{"compound": "SrRuAs", "space_group": "P4/nmm", "method": "rVV10", "volume [Å³ per atom]": 25.4}
{"compound": "Zr5S4Se6", "space_group": "C2/m", "method": "r2SCAN+D3(BJ)", "mean distance from the Zr site to its 6 nearest neighbours [Å]": 2.639}
{"compound": "Hf₂Zr₄MnSn₂", "space_group": "Amm2", "method": "DFT-PBEsol", "remark": "without LO-TO splitting", "highest zone-center phonon [cm⁻¹]": 224}
{"compound": "NaSn₂As₂", "space_group": "R3̄m", "system": "uniaxial strain ε = -1.5% along [11̄00]", "method": "DFT-PBEsol", "volume [Å³ per atom]": 25.3, "experiment": "unstrained NaSn2As2 (R-3m): volume 25.55 Å³/atom (diffraction)"}
{"compound": "In2Tl2Al3As7", "space_group": "R3m", "method": "DFT (r2SCAN)", "density [g/cm³]": 5.555, "mean distance to the nearest neighbour [Å]": 2.549, "lattice constant a [Å]": 4.210, "lattice constant c [Å]": 72.67, "mean distance from the As site to its 4 nearest neighbours [Å]": 2.586}
{"compound": "Hf6CoGa2", "space_group": "P-62m", "method": "OFR2", "reflectance at 589 nm [%]": 49.18, "refractive index at 589 nm": 3.419, "extinction coefficient at 589 nm": 2.717, "refractive index at 193 nm": 1.668, "extinction coefficient at 193 nm": 2.209}
{"compound": "BaCu3O4", "space_group": "Cmmm", "system": "-0.75% uniaxial strain along [100]", "method": "DFT (r2SCAN)", "remark": "doubtful: the cells may be in different spin or electronic states, so their differences needn't come from the stated change", "lattice constant b [Å]": 11.03, "lattice constant c [Å]": 3.965, "density [g/cm³]": 5.438, "mean distance to the nearest neighbour [Å]": 2.029, "shortest distance from Cu to its first shell of neighbours [Å]": 1.911, "longest distance from Cu to its first shell of neighbours [Å]": 1.958, "experiment": "BaCu3O4 (Cmmm): a = 5.54, b = 10.97, c = 3.94 Å (diffraction, on the paper's own axes)"}
{"compound": "Ga₇P₃As₃Sb", "space_group": "Imm2", "method": "DFT (r2SCAN)", "hole mass (harmonic mean over directions) [m_e]": 0.179}